Simulation summary

| Compound | Space group | Case | Theory | Remark | Result | experimental value |
|---|---|---|---|---|---|---|
| orthorhombic LuZrHgGa2 | Cmmm, no. 65 | - | r2SCAN | - | average volume per atom 20.0 Å^3/atom | - |
| rhombohedral CsSbCl6 | R-3m, no. 166 | - | r2SCAN+rVV10 | - | magnetization M 0.00 Bohr magnetons per atom | - |
| tetragonal Ba2FeWO6 | I4/mmm, no. 139 | - | r2SCAN+U | - | average volume per atom 13.6 Å^3/atom | volume = 13.38 Å³/atom (diffraction) |
| tetragonal CoBeB | P4/nmm, no. 129 | - | PBE | - | E_form -0.26 eV atom⁻¹ | - |
| hexagonal CaSb2O6 | P63/mcm, no. 193 | - | r2SCAN | - | E_form -2.05 eV atom⁻¹ | - |
| β-NaFeO2-type ZnGeN2 | - | - | HSE06 | - | E_form -0.26 eV atom⁻¹ | - |
| triclinic Fe7O9F3 | P1, no. 1 | - | r2SCAN+U | - | computed minimum direct band gap 2.29 eV | - |
| hexagonal PCl5 | P63/mmc, no. 194 | - | r2SCAN+D4 | - | average volume per atom 26.7 Å^3/atom | - |
| orthorhombic BaAu7As | Pmmn, no. 59 | - | r2SCAN | - | magnetization M 0.00 Bohr magnetons per atom | - |
| Cs2ZnMnF6 | P4/mmm | - | r2SCAN | - | shear modulus 35 GPa; E 91 GPa | - |
| orthorhombic Ti3Fe9Si4 | Cmmm, no. 65 | - | r2SCAN | - | E_form -0.41 eV atom⁻¹ | - |
| orthorhombic UFeAl | Cmcm, no. 63 | - | r2SCAN | - | average volume per atom 16.7 Å^3/atom | - |
| CsLuO2 | P-3m1 | - | HSE06 | - | computed energy band gap 3.97 eV | - |
| rhombohedral NaTiS2 | R-3m, no. 166 | - | r2SCAN | the magnetic order is undecided | largest local moment 0.73 Bohr magnetons; μ0M 0.00 T; energy of the lowest non-ferromagnetic order relative to the ferromagnetic state -1 meV per magnetic atom | - |
| ZrTiF6 | Fm-3m | - | r2SCAN+U | - | magnetization M 0.00 Bohr magnetons per atom | - |
| Sr2CoFeO6 | I4/mmm | - | r2SCAN+U | - | ρ 5.62 g cm⁻³; Fermi-level density of states 0.116 per eV per atom | - |
| triclinic RbC4PO3 | P1, no. 1 | - | r2SCAN+rVV10 | - | E_form -1.35 eV atom⁻¹ | - |
| orthorhombic CaLaFeH5 | Imm2, no. 44 | - | HSE06 | - | computed minimum direct band gap 1.23 eV | - |
| triclinic CsBiP2S6 | P-1, no. 2 | - | r2SCAN+rVV10 | - | average volume per atom 26.9 Å^3/atom | - |
| (HCl)(AsCl4)(Cl2)Cl | P-1 | - | r2SCAN+rVV10 | - | energy above the lowest-energy combination of other phases 35 meV/atom | - |
| tetragonal RbNaIn2Te4 | I422, no. 97 | - | r2SCAN+rVV10 | - | ρ 5.24 g cm⁻³; energy above the lowest-energy combination of other phases 15 meV/atom; cohesive energy Ec 2.96 eV atom⁻¹ | - |
| Zn3Mn5O12 | P1 | - | PBE | - | average volume per atom 10.0 Å^3/atom | - |
| monoclinic NaCaGaH6 | Pc, no. 7 | nonmagnetic calculation | r2SCAN | - | computed minimum direct band gap 2.36 eV | - |
| trigonal Li2MnTeO6 | P-31c, no. 163 | - | r2SCAN | - | largest local moment 2.47 Bohr magnetons; μ0M 0.00 T; energy of the lowest non-ferromagnetic order relative to the ferromagnetic state -5.7 meV per magnetic atom | - |
| monoclinic Mn5O8(OH)2 | Cm, no. 8 | - | r2SCAN+U | - | shear modulus 101 GPa; E 252 GPa | - |
| TmAgF4 | Pmn21 | - | r2SCAN | - | E_form -3.41 eV atom⁻¹ | - |
| tetragonal Rb2Mg2AsP | P4mm, no. 99 | - | HSE06 | - | computed energy band gap 2.10 eV | - |
| hexagonal BaCdSn | P-62m, no. 189 | - | r2SCAN | - | average volume per atom 32.5 Å^3/atom | - |
| AgCa2YSe4 | Cmmm | - | r2SCAN+rVV10 | - | ρ 4.95 g cm⁻³; energy above the lowest-energy combination of other phases 22 meV/atom; cohesive energy Ec 4.71 eV atom⁻¹ | - |
| tetragonal CsMg4P3 | P4/mmm, no. 123 | - | r2SCAN+rVV10 | - | computed energy band gap 1.69 eV | - |
| hexagonal Li2CuN | P6/mmm, no. 191 | - | r2SCAN | - | ρ 3.54 g cm⁻³; cohesive energy Ec 3.29 eV atom⁻¹; Fermi-level density of states 0.044 per eV per atom | - |
| ZrTi2Ru | P4/nmm | - | the learned potential PET-MAD, at its own relaxed structure and not DFT's | - | mean atomic volume of the MLFF-optimized structure 17.52 Å^3/atom; MLFF-predicted E_form after MLFF relaxation -0.442 eV atom⁻¹; energy relative to competing phases from a machine-learning potential at its own optimized geometries 14 meV/atom | - |